Sr2H2O2ClBr (P3m1) by DSH -> calculated min. direct gap 7.641 eV
Al2WO6 (P-31m), at 10 GPa by B3PW91 -> calculated min. direct gap 4.697 eV
calcium thioaluminate (I422) by evGW@r²SCAN -> calculated min. direct gap 6.094 eV; vs observed: CaAl2S4 (Fddd): band gap 4.83 eV (single crystal, 13 K, optical absorption)
indium sulphide (Imm2), +2% [100] uniaxial strain, lateral dimensions fixed by HSE12 -> calculated min. direct gap 2.268 eV; vs observed: unstrained In2S3 (β, tetragonal, spinel type, I41/amd): smallest direct gap 2.03 eV
HfGeO4 (I-4m2) by DD-PBE0 -> calculated min. direct gap 5.995 eV
8H-carborundum, 2 GPa by PBEsol -> calculated min. direct gap 2.753 eV; vs observed: SiC (cubic, F-43m) at ambient pressure: smallest direct gap 6.0 eV (300 K)
Mg2Cd4TeSSe4 (C2/m), -2.25% (001) biaxial strain, out-of-plane dimension fixed by HSE06 -> calculated min. direct gap 0.449 eV, E(ε) − E(0) 11.48 meV per atom, direction-averaged in-plane stress σip (positive for tension) -3.804 GPa
RbKCaSnO4 (P2/m), -3% isotropic strain within the (001) plane by r2SCAN -> calculated min. direct gap 3.028 eV